With r2SCAN, we obtain for iseite (Mn2Mo3O8) (remark: without LO-TO splitting) a top zone-centre optical mode of 803 cm-1. With r2SCAN, we obtain for CrNi6Sn (P4/mmm) a cell volume per atom of 11.7 Å3/atom. With r²SCAN+rVV10, we obtain for Nb2PdSn (Fm-3m) a ρ of 9.54 g/cm3, a cohesive energy E_c of 5.41 eV/atom and an electronic density of states at the Fermi level N(E_F) of 0.882 per eV per atom. Calculations on LaCoO3 (lanthanum cobaltite) (C2/c) with r²SCAN+U yield a ρ of 6.88 g/cm3. Experiment gives LaCoO3 (perovskite, R-3c) a density of 7.3 g/cm³ (from unit-cell volume). Calculations on Ca2GeO4 (calcium orthogermanate) (Pbam) with r²SCAN+rVV10 yield a cell volume per atom of 11.7 Å3/atom. As measured, Ca2GeO4 (Pnma) has a volume of 14.46 Å³/atom (295 K, diffraction). Calculations on a (110)-oriented Gd3TlO surface (Pm-3m) with r²SCAN+rVV10 yield a work function φ of 2.87 eV. Calculations on half-Heusler TiPtSn with r²SCAN+rVV10 yield a heat of formation of -0.93 eV/atom. With r²SCAN+rVV10, we obtain for Pb2GeTe3 (P3m1) a cell volume per atom of 31.4 Å3/atom. Calculations on a (001)-oriented ZrNbSe4 surface (P2/m) with r²SCAN+rVV10 yield a work function φ of 5.24 eV. Calculations on a (100)-oriented Ni2Zn3Ge surface (Fd-3m) with RPBE (remark: on the Zn side of (100), next to Ni and Zn) yield a dissociative adsorption barrier of gas-phase N2 (RPBE) of 3.20 eV, a dissociative chemisorption energy of N2 with fragments on neighbouring sites at the RPBE level of 2.17 eV and a RPBE energy of the N2 dissociation transition state relative to the gas-phase molecule and clean surface of 3.197 eV. Calculations on Cu2ZnGeTeSe3 (Cm) with r²SCAN+rVV10 yield a cell volume per atom of 22.7 Å3/atom. With r2SCAN, we obtain for a (120)-oriented Ho2Nb3Si4 surface (Pnma) a specific surface energy of 2.14 J/m2. With r2SCAN, we obtain for Cs3Ca2F7 (I4/mmm) a heat of formation of -3.60 eV/atom. With HSE06, we obtain for SbSiTe3 (P-31m) a theoretical band gap E_g of 1.13 eV. Experiment gives SbSiTe3 (R-3) a band gap of 0.6 eV (powder, optical absorption edge). Calculations on the (01-15) surface of Ho4Se3 (R-3m) with r²SCAN+rVV10 yield a specific surface energy of 0.86 J/m2. Calculations on MnFe14Co (Cmmm) with r2SCAN yield a ρ of 7.83 g/cm3, a formation energy with respect to competing phases of 41 meV/atom, a cohesive energy E_c of 4.58 eV/atom and an electronic density of states at the Fermi level N(E_F) of 0.60 per eV per atom. With the study of adsorption in HSE06+D4 (starting from r²SCAN's structures), we obtain for the (11-20) surface of wurtzite ZnO (P63mc) (slab: large) (remark: at this coverage) a H* adsorption energy ΔE_ads (hybrid DFT, HSE06+D4) of 0.545 eV. Calculations on Al2BiP (I-42d) with HSE06 yield a theoretical smallest direct gap of 1.46 eV and a theoretical E_gap with SO coupling of 1.18 eV. Calculations on half-Heusler HoPtBi with r2SCAN yield a cell volume per atom of 24.7 Å3/atom. With r2SCAN, we obtain for a (011)-oriented LiHf2N3 surface (Immm) a specific surface energy of 1.40 J/m2. Calculations on Mn2Ir (Cmmm) with r2SCAN yield a ρ of 12.13 g/cm3, a formation energy with respect to competing phases of -21 meV/atom, a cohesive energy E_c of 4.95 eV/atom and an electronic density of states at the Fermi level N(E_F) of 0.26 per eV per atom. Calculations on ordered Ga0.25Al0.75 (Pm-3m) with r2SCAN yield a net magnetic moment μ of 0.00 μB per atom. Calculations on Cr on Sn's site in Bi12SnO20 (I23) with r²SCAN, against HSE06's band edges yield an E_C − E_D of 1.32 eV and a deepest defect level measured from the nearest band edge of 1.50 eV. With r²SCAN+rVV10, we obtain for double perovskite Ba2ScSbO6 a net magnetic moment μ of 0.00 μB per atom. With r2SCAN, we obtain for Nb4GeC3 (P6_3/mmc) a net magnetic moment μ of 0.00 μB per atom. With r2SCAN, we obtain for a neutral Se monovacancy in KPd2Se3 (P-3m1) a vacancy-induced change in total magnetic moment of 0.00 μB. Calculations on the (001) surface of Ru3Os2ZnSi4 (P4/mmm) with r2SCAN (remark: on the Os side of (001), with the saddle 0.26 eV below the gas) yield a r2SCAN activation energy for N2 dissociation from the gas phase of 0.00 eV. With RPBE, we obtain for a (0001)-oriented Sc3Pt2 surface (P-3m1) (remark: on (0001), next to Sc) a dissociative chemisorption energy of O2 with fragments on neighbouring sites at the RPBE level of -8.29 eV. Calculations on a (201)-oriented PbPtTe surface (P2_13) with r2SCAN yield a specific surface energy of 0.55 J/m2. With r²SCANh, we obtain for Sr16Y7Bi8SiO48 (P-1) a net magnetic moment μ of 0.00 μB per atom. Calculations on the (10-13) surface of Mg7Ag2 (P-3m1) with r2SCAN yield a specific surface energy of 0.77 J/m2. Calculations on rhombohedral double perovskite Ba2BiSbO6 with G0W0 with spin-orbit coupling yield a theoretical band gap E_g of 3.01 eV.